Calculated properties

r²SCAN run on CsCa(CO3)F in P-62m, no. 189 finished: volume = 16.2 Å³/atom; vs expt.: volume 16.19 Å³/atom (293 K, diffraction)
r²SCAN run on BaRuOsO6 in P2/m finished: density = 6.42 g/cm³, energy above competing phases = 7 meV/atom, cohesive energy = 5.40 eV/atom